crystal & space group & system & method & remark & result & experiment \\
\hline
CaPS3 & R-3 & - & HISS & - & CBM effective mass 0.84 m₀ & - \\
La$_6$Co$_2$N & C2/m & - & SevenNet-0 (machine-learned potential) & doubtful: it relaxed to a cell whose proportions differ from the given one's by over 8%; without LO-TO splitting & highest-frequency Γ mode without LO–TO splitting 260 1/cm & - \\
Co$_3$PtNi$_2$(11-20) surface & P3m1 & 3.8 Å film & HSEsol & doubtful: the run may have ended in a false, metastable or unconverged electronic or spin state & E$_{vac}$ − E$_F$ 4.55 eV & - \\
SrPd$_6$In$_6$ & C2/m & V$_\text{In}^{0}$ center (site 3 of 3), 26-atom cell & r²SCAN & - & electronic DOS in a window of about ±0.4 eV centered on the Fermi energy 0.473 states/eV per atom & - \\
CsErS$_2$ & R-3m & - & LDA+U & - & magnetic moment per atom 0.75 μ_B/atom & - \\
ordered Hf$_{0.25}$Zr$_{0.75}$S$_2$ & P2/m & - & LDA & - & direction-averaged hole mass m$_h$ (harmonic mean) 0.732 m₀ & - \\
SnPtO$_4$ & - & Ge$_\text{Sn}$ center in a sheet, 25% Ge & mBEEF & - & E$_{vac}$ − E$_{VBM}$ 7.90 eV & - \\
InCrBF$_6$ & P1 & Cu$_\text{Cr}$ center, 1 in 4 & r²SCAN & - & a 4.825 angstrom; unit-cell parameter b 5.361 angstrom; c-axis length 5.698 angstrom; ⟨d$_{NN}$⟩ (dopant site, 4-fold coordination) 2.104 angstrom; atomic volume change ΔΩ/Ω$_0$ -4.601 % & - \\
OII-HfO$_2$ & - & Sr$_\text{Hf}$ center, 1 in 16 & vdW-DF-cx & - & net spin magnetisation per cell 2 μB; highest spin moment of any atom 0.402 μB & - \\
chalcopyrite ZnSnAs$_2$ & - & Pb$_\text{Sn}$ center, 1 in 8 & HISS & - & calculated widest gap in the density of states around E$_F$ 0.949 eV; calculated occupied-unoccupied gap 0.949 eV & undoped ZnSnAs2 (I-42d): band gap = 0.59 eV (single crystal) \\
MgLaNi2P2 & P-3m1 & Li substituting for Mg, 1 in 4 & PBEsol & - & substitution energy -0.20 eV & - \\
zinc-blende InAs & - & Hf$_\text{In}$ center, 1 in 27 & PBEsol & doubtful & substitution energy 0.20 eV & - \\
ordered Cd$_{0.8}$Hg$_{0.2}$S$_{0.2}$Te$_{0.8}$ & R3m & - & PBEsol & - & shear modulus (VRH average) 14.18 GPa; VRH-averaged elastic modulus E 38.39 GPa; C11 66.11 GPa; C12 33.70 GPa; C13 30.32 GPa; C33 72.07 GPa & - \\
ordered AgZnAl$_{0.5}$Ga$_{0.5}$Te$_3$ & P1 & - & DD-RSH-CAM & - & calculated E$_{gap}$ 1.34 eV & - \\
VCl$_2$I & Cmcm & - & r²SCAN+rVV10 & - & V/N 28.2 A^3/atom & - \\
TiCoAl(10-10) surface & P-62m & 8.0 Å film & PBEsol+DMFT & - & calculated E$_{gap}$ 0.00 eV & - \\